Simulation summary

compound & space group & case & theory & remark & result & experimental value \\
\hline
tetragonal tungsten molybdenum oxide (WMoO$_6$) & P4cc & -2.4% (001) biaxial strain, out-of-plane dimension fixed & PBEsol & without LO-TO splitting & highest optical phonon frequency at Γ 1044 cm^-1 & - \\
Cd4SnSiO8 & F-43m & - & SevenNet-l3i5 (machine-learned potential) & - & longitudinal sound velocity v$_l$ (polycrystalline) 5.228 km s⁻¹; polycrystalline shear wave velocity 2.252 km s⁻¹; θ$_D$ from elastic constants 318.8 K & - \\
trigonal gallium aluminum phosphide (Ga$_2$AlP$_3$) & P3m1 & [0001] axis strained uniaxially by -1% & PET-OMAD-S (machine-learned potential) & - & E$_{strain}$ 0.924 meV atom⁻¹; σ (uniaxial, tension positive) -1.434 GPa & - \\
delta-H$_3$AlO$_3$ & - & (001) biaxial strain, ε = +1% & LDA & - & electron band mass 0.43 m0 & - \\
InS & Fm-3m & - & PET-OMat-S (machine-learned potential) & without LO-TO splitting & highest optical phonon frequency at Γ 113 cm^-1 & InS (Pnnm): highest zone-centre phonon 317.6 cm⁻¹ (single crystal, 300 K, Raman scattering) \\
rhombohedral lithium tantalum niobium oxide (Li$_2$TaNbO$_6$) & R3 & P = 1.5 GPa & PBEsol & - & hole effective mass (harmonic mean over directions) 2.117 m0 & - \\
NbWCO & P3m1 & - & PET-OMAD-S (machine-learned potential) & without LO-TO splitting & highest optical phonon frequency at Γ 755 cm^-1 & - \\
rhombohedral hafnium tantalum carbide (HfTaC$_2$) & R$\bar{3}$m & - & PET-OMAD-S (machine-learned potential) & - & volume per atom 12 Å3/atom & - \\
monoclinic Sn$_4$S$_5$Se$_3$ & Cm & -2.4% (001) biaxial strain, out-of-plane dimension fixed & PBEsol & - & mean nearest-neighbor separation 2.588 Å; minimum first-shell distance around Sn 2.548 Å; maximum first-shell Sn–neighbour separation r$_{max}$ 2.683 Å & - \\
L12 AuCu3 & Pm-3m & at 4 GPa & PBE & - & density of states within about 0.2 eV of the Fermi energy 0.248 states/eV per atom & - \\
CoAg2Al & P3m1 & at 10 GPa & EAM (force field) & - & volume per atom 14 Å3/atom & - \\
hexagonal MoSSe & P6$_3$mc & - & HSE06@PBE & - & calculated band gap E$_g$ 1.1 eV & MoSSe (Janus 1H monolayer, P3m1): optical gap 1.75 eV (monolayer, 77 K, photoluminescence) \\
GaAlNP & P3m1 & - & LDA & - & formation energy per atom -0.7 eV/atom & - \\
hexagonal In$_2$PBr & P$\bar{6}$m2 & - & HSE06@PBE & - & calculated band gap E$_g$ 0.9 eV & - \\
spinel CdGa$_2$O$_4$ & Fd$\bar{3}$m & - & PBEsol & - & static dielectric constant κ 12 & - \\
hexagonal LaMn$_2$Co$_3$ intermetallic & P6/mmm & - & PBEsol & - & volume per atom 14 Å3/atom & - \\
trigonal CaZnSeTe & P3m1 & - & MACE-MPA-0 (machine-learned potential) & - & lowest ω$_{opt}$(Γ) (< 0 if imaginary) 40.80 cm^-1 & - \\
NbW3S8 & Pmm2 & - & PBEsol & - & calculated band gap E$_g$ 0.0 eV & - \\
monoclinic niobium tungsten carbide (Nb$_3$WC$_2$) & Cm & [001] axis strained uniaxially by -1% & PBEsol & - & density of states within about 0.2 eV of the Fermi energy 0.398 states/eV per atom; E$_{strain}$ 1.755 meV atom⁻¹; σ (uniaxial, tension positive) -4.004 GPa & - \\
Ge4SSeTe2 & Pm & Pm order with 17% unlike pairs & rev-vdW-DF2 & - & ΔE relative to the Pm ordered structure (33% unlike pairs) 1.837 meV atom⁻¹ & - \\
NiAs-type NiTe & - & (0001) biaxial strain, ε = +1% & r2SCAN & - & lowest ω$_{opt}$(Γ) (< 0 if imaginary) 83.12 cm^-1 & - \\
P-AuBr & - & (001) biaxial strain, ε = -1.2% & r²SCAN+D3(BJ) & - & electron band mass 0.65 m0 & - \\
tetragonal hafnium zirconium niobium oxide (HfZr$_2$NbO$_8$) & P$\bar{4}$m2 & (001) biaxial strain, ε = +1.5% & PET-OMAD-S (machine-learned potential) & - & E$_{strain}$ 8.736 meV atom⁻¹; avg. in-plane stress (+ = tension) 8.352 GPa & - \\
cubic BAs & F$\bar{4}$3m & - & PBE & - & mean high-frequency relative permittivity 9.868 & - \\
TaNbN2 & P-6 & - & PET-MAD-S 1.6 (machine-learned potential) & - & G$_{Hill}$ 167.4 GPa; Hill-averaged Young's modulus 415.2 GPa; second-order elastic constant C$_{11}$ 467.3 GPa; second-order elastic constant C$_{12}$ 205.3 GPa; second-order elastic constant C$_{13}$ 116.4 GPa; second-order elastic constant C$_{33}$ 585.6 GPa & - \\
monoclinic tin tungsten oxide (SnWO$_5$) & Cm & P = 5 GPa & r2SCAN & - & calculated lowest direct bandgap 2.564 eV & - \\
alpha-PbO$_2$ & Pbcn & (100) biaxial strain, ε = -1% & PBEsol & - & lowest ω$_{opt}$(Γ) (< 0 if imaginary) 70.31 cm^-1 & - \\
willemite-II Si$_3$N$_4$ & - & +3% [001] uniaxial strain, lateral dimensions fixed & PBE+D3(BJ) & - & calculated band gap E$_g$ 3.9 eV & unstrained Si3N4 (amorphous): band gap 4.8 eV (photoelectron spectroscopy) \\
hexagonal lithium arsenide (Li$_3$As) & P6$_3$/mmc & at the lattice parameters of Li$_3$P & GW (G₀W₀@PBE) & - & calculated lowest direct bandgap 2.836 eV & - \\
orthorhombic NaMnAsO$_4$ & Pnma & +1.2% [010]/[100] shear strain & PET-OMat-S (machine-learned potential) & not the ground state & E$_{strain}$ 0.228 meV atom⁻¹; shearing stress 0.452 GPa & - \\
hexagonal yttrium manganese chromium oxide (Y$_2$MnCrO$_6$) & P$\bar{6}$m2 & - & PBEsol & - & density of states within about 0.2 eV of the Fermi energy 0.251 states/eV per atom; spin polarisation near the Fermi level 96.99 %; largest on-site spin moment 3.063 μ_B & - \\
tetragonal Na$_5$AuO$_2$S & P4/mmm & - & PBE & - & electron band mass 0.47 m0 & - \\